Simulation summary

LiNbO3-type ZnSnO3 (R3c) was studied in r2SCAN meta-GGA, where its calculated smallest direct gap equals 1.965 eV. As measured, it has a band gap of 3.4 eV. C3H9ISn (P21/m) (at 1.5 GPa) was studied in HSE06+D3(BJ), where its calculated smallest direct gap equals 4.851 eV. Mg3Be2Se4Te (Imm2) was studied in DFT (PBEsol), where its calculated smallest direct gap equals 1.408 eV. Within BLYP, NaBaTiBiO6 (F-43m) (-1% biaxial strain in the (001) plane) is found to have a calculated smallest direct gap of 0.919 eV. COS (R3m) was studied in WC, where its calculated smallest direct gap equals 4.812 eV. Within PBE0, BAlN2 (Pca21) is found to have a calculated smallest direct gap of 6.753 eV. W2SSeTe2 (P3m1) was studied in GW (G0W0@r2SCAN), where its calculated smallest direct gap equals 0.694 eV. Ca2ZrPdO6 (Fm-3m) was studied in CAM-B3LYP, where its calculated smallest direct gap equals 6.551 eV. LiVO3 (R-3) was studied in DFT (PBEsol), where its calculated smallest direct gap equals 2.595 eV. Experimentally, LiVO3 (C2/c) has a band gap of 3.1 eV (powder, 295 K, diffuse reflectance). In2Ga3Al3As8 (P3m1) (P3m1 order with 30% unlike pairs) was studied in HSE06 hybrid DFT, where its calculated smallest direct gap equals 0.955 eV and its energy relative to the P3m1 order with 20% unlike pairs equals 0.046 meV/atom. cubic Si3N4 (+0.8% uniaxial strain along [110]) was studied in HSE06 hybrid DFT, where its calculated smallest direct gap equals 4.684 eV, its hole mass (harmonic mean over directions) equals 0.713 m_e, its energy relative to the unstrained cell equals 1.034 meV/atom and its uniaxial stress, positive in tension equals 5.304 GPa. Experiment gives unstrained Si3N4 (c (cubic), Fd-3m) a band gap of 4.8 eV. Within HSE06 hybrid DFT, CsAl5S8 (C2/m) is found to have a calculated smallest direct gap of 3.372 eV.